Computed values

compound; space group; case; functional; remark; computed smallest direct gap [eV]; experiment
OsTlO3; R-3; (11-20) surface, 10.9 Å film; HSE06; doubtful: the gap is so narrow that the bands may be crossed or inverted; 0.046; -
LaAuAsH; P3m1; (11-20) surface, 8.7 Å film; HSE06; -; 1.155; -
WMoSSe3; P21/m; sheet, 2 layers; rev-vdW-DF2; -; 1.480; -
BeZnTe2; P3m1; (11-20) surface, 10.3 Å film; HSE12s; -; 3.110; -
Mg2PbS3(11-20) surface; P-3m1; 9.5 Å thin film; HSE06; -; 1.508; -
BaAg2GeS4(001) surface; I222; 11.9 Å thin film; HSE06; -; 2.303; -
RaO; -; (11-20) film, about 12 Å thick; TASK; doubtful; 1.312; -
TeO2(010) surface; Fdd2; 7.9 Å thin film; HSEsol+SOC; -; 4.798; bulk TeO2 (alpha-TeO2 (paratellurite), P41212): smallest direct gap = 3.79 eV (powder, diffuse reflectance spectroscopy)
Rb2LiAlH6(110) surface; Fm-3m; 8.4 Å thin film; HISS; -; 3.421; -
Mg2C3(010) surface; C2/m; 9.3 Å thin film; LDA; -; 1.763; -
RuSbAs(010) surface; P21/c; 6.4 Å thin film; HSEsol; -; 0.587; -
GaAl4As3Sb2(100) surface; I-4m2; 8.3 Å thin film; PBEsol; -; 1.007; -
MgCd2Se3(010) surface; Imm2; 19.2 Å thin film; HSEsol; -; 2.271; -
CuBiS2; Fdd2; (010) surface, 9.7 Å film; HSEsol; doubtful: the cells may differ in a second way, such as a distortion that only some of them made, so their differences needn't come from the stated change; 1.947; bulk CuBiS2 (Pnma): band gap = 1.65 eV
Na6OTe2(10-10) surface; P-3m1; 17.6 Å thin film; MS0; -; 1.784; -
SrSnS2; P21/m; (010) surface, 4.1 Å film; HSE12s; -; 2.614; -
Ba2Zn2PAsO(010) surface; Cm; 4.0 Å thin film; HSE06; -; 1.354; -
Cs2GeCl5Br; I4mm; (100) surface, 3.7 Å film; HISS; -; 4.193; -
GaAl2As3(100) surface; Pmn21; 4.0 Å thin film; HSE06; -; 2.709; -
pyrite-type SnN2(001) surface; -; 12.7 Å thin film; HSE06; -; 1.641; -
Ag4SiO4; P42/n; -; r2SCAN+SOC; -; 1.296; -
Ga4BP5(11-20) surface; R3m; 7.4 Å thin film; HISS; -; 2.208; -
BeZn2Te3; -; slab model of the (100) surface, parent-cubic {110} orientation, thickness of about 8 Å, with replacement of the outermost tellurium by oxygen; HSE06; -; 2.011; -
La6PAs5; C2/m; -; HSE06; doubtful: the gap is so narrow that the bands may be crossed or inverted; 0.512; -
MgLaCuP2(11-20) surface; P3m1; 4.1 Å thin film; GW (G0W0@r2SCAN); -; 2.491; -
AgCuIn2S4(100) surface; I-42m; 11.3 Å thin film; vdW-DF3-opt2; -; 0.500; -
anti-B-sesquioxide-type Mg3N2; C2/m; -; TASK; -; 3.063; Mg3N2 (Ia-3): band gap = 2.8 eV
CsHg2GaSe4; I222; -; LDA; -; 1.253; -
Ca2CdSb2(100) surface; Pnma; 10.7 Å thin film; HSE03; -; 1.160; -
ZrSn3Se8; P2/m; sheet, 1 layer; HISS; -; 1.202; -
SnAu2F8; P-1; nanosheet, layer count 2; HSE06+D3(BJ); -; 3.248; -
Ca3STe2(11-20) surface; P-3m1; 6.4 Å thin film; HSE06; -; 1.872; -